When C<sub>3</sub>Mo<sub>2</sub>Nb in No. 190 is calculated with DFT-r2SCAN, the volume per atom is 10.7 Å³ per atom.
When CaAuIn in Pnma is calculated with DFT-r2SCAN, the volume per atom is 23.9 Å³ per atom. In the lab, it shows a volume of 23.72 Å³/atom (diffraction).